Computed values

crystal, symmetry, system, experiment, theory, remark, cell volume per atom [Å3/atom]
MgPbS2, P-4m2, -, -, DFT (LDA), -, 27.2
Ti, Fm-3m, -, Ti (P63/mmc): volume 17.64 Å³/atom (diffraction), WC, -, 16.6
tetragonal Sr2HfTiO6, "P4/mmm, #123", +2% [100] uniaxial strain, -, SevenNet-0 (machine-learned potential), -, 13.4
cubic Sc3PbC, "Pm-3m, #221", -, -, DFT-PBE, -, 19.0
hexagonal AlPO4, "P63mc, #186", "biaxial ε∥ = +2.4%, (0001) plane", "unstrained AlPO4 (P3221): volume 12.88 Å³/atom (298 K, diffraction)", PET-OMAD-S (machine-learned potential), -, 18.3
zinc-blende GaSb, "F-43m, #216", -, -, PBE+rVV10L, -, 29.5
BaTiO3, Amm2, -2.4% biaxial strain in the (001) plane, unstrained BaTiO3 (Amm2): volume 12.85 Å³/atom (diffraction), rigid-ion Morse (force field), doubtful, 12.4
cubic SnSi7, "P-43m, #215", "biaxial ε∥ = -1%, (001) plane", -, DFT-PBE, -, 21.9
cubic Ti3NbC4, "P-43m, #215", -, -, DFT (LDA), -, 12.8
rutile-type ZrO2, -, -, ZrO2 (P21/c): volume 11.74 Å³/atom (diffraction), DFT-PBE, -, 13.1
Ga8P7As, R3, -, -, DFT-PBEsol, -, 18.6
ZnTe, P63mc, +2% biaxial strain in the (0001) plane, unstrained ZnTe (F-43m): volume 28.08 Å³/atom (diffraction), DFT-PBEsol, -, 28.8
hexagonal Au4MgGe, "P-6m2, #187", -, -, DFT-PBE, -, 18.3
trigonal ScBN2, "P3m1, #156", -, -, PET-OMat-S (machine-learned potential), -, 10.3
Rh, Fm-3m, at 10 GPa, Rh (Fm-3m) at ambient pressure: volume 13.75 Å³/atom (diffraction), DFT-r2SCAN, -, 13.3
PtNi5, Cmmm, +1% uniaxial strain along [001], -, DFT-PBE, -, 11.8